DFT results

formula & symmetry & system & functional & remark & theoretical band gap [eV] & measured \\
\hline
LaCo2Al2B & P4/mmm & - & PBEsol+DMFT & - & 0.00 & - \\
pyrite-type S2Zn & - & - & GGA-PBEsol & - & 1.33 & band gap = 2.7 eV \\
Li2SnO3 & Cmmm & - & DD-r2SCANH+SOC & - & 5.62 & - \\
In2SSe & Cm, no. 8 & uniaxially strained by -2% along [010] & DFT-LDA & - & 1.08 & - \\
CdHg2MgSe4 & I-42m, no. 121 & - & HSE & - & 1.09 & - \\
As4Ge2MgZn & I-4, no. 82 & - & WC & - & 0.28 & - \\
Al2O3 & Pnma, no. 62 & - & HISS & doubtful: the cells may differ in a second way, such as a distortion that only some of them made, so their differences needn't come from the stated change & 6.42 & Al2O3 (phase not stated): band gap = 8.7 eV (approximate value) \\
AcO6ScW & P312, no. 149 & - & HSE & - & 4.82 & - \\
AsGeTi & I4mm, no. 107 & - & HSE & - & 0.00 & - \\
YScSi & I4/mmm & - & HSE & - & 0.00 & - \\
NbCoSi & F-43m & - & HSE & - & 1.57 & - \\
Mg5S3Se2 & Cm, no. 8 & - & HSE & - & 3.84 & - \\
LuOs2Si2 & I4/mmm & - & r²SCAN & - & 0.00 & - \\
stannite-type Cu2GeHgS4 & - & uniaxially strained by -2.25% along [110] & PBE0 & - & 1.92 & unstrained Cu2GeHgS4 (high-temperature orthorhombic, Pmn21): band gap = 1.6 eV \\
Be2CaN2 & I4/mcm, no. 140 & - & r²SCAN & - & 2.91 & - \\
Y2CO & R-3m & - & BEEF-vdW & - & 0.00 & - \\
Hg3BeSe2Te2 & Pmm2 & - & HSEsol & - & 0.48 & - \\
Sc3In3GaN7 & R3m & - & GGA-PBEsol & - & 0.57 & - \\
Ag2Ba2S4Sc2SeTe & Amm2, no. 38 & - & vdW-DF & - & 0.75 & - \\
AlN & F-43m & -1% biaxial strain in the (001) plane & TM & - & 3.23 & unstrained AlN (zinc blende, F-43m): band gap = 5.34 eV (indirect) \\
ZrS2 & R-3m & +3% biaxial strain in the (0001) plane, other dimensions held & GW (G0W0 from r2SCAN) & - & 1.97 & unstrained ZrS2 (1T octahedral layered, P-3m1): band gap = 1.68 eV \\
Al2CuPd & Fm-3m, no. 225 & - & AM05 & - & 0.00 & - \\
CaF10SrTi2 & C2, no. 5 & - & r2SCAN+rVV10 & - & 0.93 & - \\
GaIn3Se2Te2 & Cm, no. 8 & - & GW (G0W0 from HSE06) & - & 1.30 & - \\